Computed values

Calculations on RuCu2Al (F-43m) with AM05 yield a density of states within about 0.2 eV of the Fermi level of 0.387 states/eV per atom and a mean Fermi velocity of 4.895 10⁵ m/s.
Calculations on Ac2MgO4 (I4/mmm) with r2SCAN yield a lowest optical phonon at the zone centre (negative if imaginary) of 65.23 cm⁻¹.
With PBEsol, we obtain for Rb2SBr4 (I4/mmm) an elastic constant C33 of 18.72 GPa, an elastic constant C44 of 6.38 GPa, a Poisson's ratio (Hill average) of 0.254, a longitudinal speed of sound in a polycrystal of 2.323 km/s, a transverse speed of sound in a polycrystal of 1.333 km/s and an elastic Debye temperature of 133.0 K.
Calculations on SiGe (R3) (under an applied pressure of 5 GPa) with r2SCAN yield a lattice constant a of 9.425 Å, a lattice constant c of 5.773 Å, a density of 4.519 g/cm³, a mean distance to the nearest neighbour of 2.353 Å, a shortest distance from Ge to its first shell of neighbours of 2.351 Å and a longest distance from Ge to its first shell of neighbours of 2.436 Å.
Calculations on MgAgGaSe2S (P1) with HSE06 yield a density of 4.439 g/cm³, a mean distance to the nearest neighbour of 2.394 Å, a lattice constant a of 7.089 Å, a lattice constant b of 7.091 Å, a lattice constant c of 7.184 Å and a mean distance from Se to its 4 nearest neighbours of 2.559 Å.
With LDA, we obtain for L12 ZrAl3 (Pm-3m) (at 12 GPa) a lowest optical phonon at the zone centre (negative if imaginary) of 248.6 cm⁻¹.
With PET-OMat-S (machine-learned potential), we obtain for SnNa2As2 (P-3m1) a lowest optical phonon at the zone centre (negative if imaginary) of 94.55 cm⁻¹.
With HSE06, we obtain for Sc2MgSiO6 (I4/m) an energy of formation of -3.09 eV/atom.
Calculations on SiS2 (P4_2/nmc) with r2SCAN+rVV10 yield a volume of 20.8 Å³/atom. When SiS2 (I-42d) is measured, the volume is 21.34 Å³/atom (diffraction).
With PET-OMAD-S (machine-learned potential), we obtain for Sn2Ti (I4/mmm) a volume of 20.5 Å³/atom.
With N12-SX, we obtain for InTlSeCl6 (I-4) (same cell size and shape as TlInSeBr6) a calculated band gap of 3.54 eV.
With PBEsol, we obtain for Mg4STe2Se (Pm) a volume of 28.6 Å³/atom.